Calculated properties

Q: What does PBE0 give for cubic europium(II,III) sulfide (Eu₃S₄) (I4̄3d)?
A: The spin magnetic moment of Eu is 6.37 μ_B.

Task: estimate the PBE0 result for chalcopyrite zinc tin arsenide.
Answer: unit-cell parameter a 5.878 Å and lattice constant c 11.771 Å
As measured, it has a = 5.851, c = 11.702 Å (diffraction).

Q: What does HSE06+D3 give for tetragonal manganese germanium diarsenide (MnGeAs₂) (I4̄2d)?
A: The theoretical minimum direct band gap is 2.17 eV.

Q: What does DFT-PBE give for C15 GdFe2 (Fd-3m)?
A: The unit-cell parameter a is 7.312 Å.
Measurements on it find a = 7.4 Å (C15 Laves (MgCu2 type)).

Task: estimate the DFT-PBEsol result for trigonal SrCd₂Sb₂ (P3̄m1).
Answer: formation energy -0.50 eV per atom

Q: What does HSE06+D3 give for orthorhombic Ga₂Sn₂S₅ (Pna2₁)?
A: The theoretical VBM–CBM gap is 2.06 eV.
When Ga2Sn2S5 (orthorhombic) is measured, the band gap is 2.02 eV.

Task: estimate the DFT (LDA) result for antifluorite lithium oxide.
Answer: formation energy -2.10 eV per atom
In the lab, it shows a formation enthalpy of -597.9 kJ/mol (cubic, 298.15 K).

Q: What does vdW-DF2 give for C15b ZrNi₅?
A: The sound velocity, longitudinal is 5.51 km s⁻¹, the transverse elastic wave velocity is 2.90 km s⁻¹ and the Θ_D is 405 K.
Experimentally, it has a Debye temperature of 485 K (AuBe5 type).

Q: What does MS2 give for wurtzite ZnO (P63mc)?
A: The volume per atom is 11.8 Å^3/atom.
As measured, ZnO (P63mc) has a volume of 11.90 Å³/atom (293 K, diffraction).

Q: What does rev-vdW-DF2 give for antifluorite Mg2Ge (Fm-3m)?
A: The volume per atom is 21.7 Å^3/atom.

Q: What does DFT-r2SCAN give for cubic thallium(III) oxide?
A: The formation energy is -0.78 eV per atom.
Experimentally, Tl2O3 (Ia-3) has a formation enthalpy of -395 kJ/mol.

Q: What does DFT-r2SCAN give for monoclinic GaTe (C2/m)?
A: The theoretical VBM–CBM gap is 1.50 eV.
When it is measured, the band gap is 1.66 eV (298 K).